Computed values

formula	space group	case	functional	volume [Å^3/atom]	measured
MgSiO3 post-perovskite	Cmcm	-	MACE-MPA-0 (machine-learned potential)	8.4	MgSiO3 (Pbca): volume = 10.42 Å³/atom (diffraction)
fcc Ni	-	-	DFT (LDA)	10.0	volume = 10.94 Å³/atom (diffraction)
Hf2RuRh	P4/mmm	2 + 2 superlattice	DFT (r2SCAN)	16.9	-
SnCdPb2S4	P2/m	-	MACE-MPA-0 (machine-learned potential)	24.8	-
xenotime-type GdAsO4	-	-	DFT-PBEsol	13.5	-
CdI2-type HfS2	-	-	HSE06+D3	22.7	-
ordered TaPtSi0.25Ge0.75	Pm	-	PET-OMAD-S (machine-learned potential)	15.5	-
CuLiGeSe3	P1	2 + 2 superlattice	DFT-PBEsol	22.1	-